Simulation summary

Within DFT-PBE, the (11-20) surface plane of WC-type tantalum(III) nitride (5.9 Å thick film) (remark: doubtful: it includes the strain energy of another functional's geometry) is found to have a γ_surf of 3.10 J m-2.
Within DFT (r2SCAN), TiS2 [P-3m1] is found to have an electronic DOS in a window of about ±0.2 eV centered on the Fermi energy of 0.100 states/eV per atom.
Within DFT-PBE, HfMnCoNi [F-43m] is found to have an electronic DOS in a window of about ±0.4 eV centered on the Fermi energy of 0.856 states/eV per atom, a spin polarisation in the vicinity of the Fermi level of -15.12 % and a maximum local spin moment of 3.096 Bohr magnetons.
Within DFT (LDA), TiTaCoAl3 [Amm2] is found to have a net magnetization of 0.00 μ_B/atom.
Ti2MoWH2 [Cm] was studied in DFT-PBEsol, where its electronic DOS in a window of about ±0.4 eV centered on the Fermi energy equals 0.617 states/eV per atom.
Within DFT-PBEsol, the (100) surface of SrFe2O3 [Cmmm] (7.7 Å film) is found to have a net magnetization of 1.00 μ_B/atom.
Within HSE06@PBE, the (100) surface of cotunnite-type CaH2 [Pnma] (11.8 Å film) is found to have a theoretical direct gap Eg,dir of 4.482 eV.
Within PBEsol+D3(BJ), Al4PAs2Sb [Pmm2, #25] is found to have a mean atomic volume of 23.1 A^3/atom.
Within DFT-PBE, the (11-20) surface plane of AgAl [P-6m2, #187] (8.8 Å thick film) (remark: doubtful: it includes the strain energy of another functional's geometry) is found to have a γ_surf of 0.88 J m-2.
Within DFT-PBEsol, CuGaSe2 (CGSe) [P-4m2, #115] (remark: doubtful) is found to have a shear modulus (VRH average) of 29.14 GPa, a VRH-averaged elastic modulus E of 76.91 GPa, an elastic stiffness constant C11 of 114.7 GPa, an elastic stiffness constant C12 of 39.10 GPa, an elastic stiffness constant C13 of 58.93 GPa and an elastic stiffness constant C33 of 96.69 GPa.
A substitutional Zn impurity at the Ga site (Zn_Ga) in Cu2ScGaO4 [P-3m1, #164] (1 out of 4) was studied in PET-OMat-S (machine-learned potential), where its substitution energy E_sub equals 1.24 eV.
Within MACE-MPA-0 (machine-learned potential), Ga6P5N [P31m, #157] is found to have a longitudinal wave velocity of the polycrystalline aggregate of 5.514 km/s, an aggregate shear-wave velocity VS of 3.107 km/s and a Debye characteristic temperature from elastic data of 385.1 K.
Within DFT-PBE, an atomically thin sheet of GeAsSe is found to have a valence band maximum below the vacuum level of 5.66 eV.
A neutral F interstitial in MgO [Fm-3m] (54-atom cell, Mg-rich) was studied in DFT (r2SCAN), where its defect formation energy equals 2.38 eV.
A sheet of Ge2SSe [Pmc21] (2 layers) was studied in LDA (VWN), where its theoretical bandgap energy equals 1.22 eV. Measurements on bulk Ge2SSe (alloy, Pnma) find a band gap of 1.28 eV (optical absorption).
The (100) surface plane of Li2CaSiO4 (lithium calcium orthosilicate) [I-42m, #121] (12.6 Å thick film) was studied in HSE06@PBE (remark: doubtful: the cell may not be fully relaxed), where its valence band maximum below the vacuum level equals 8.16 eV.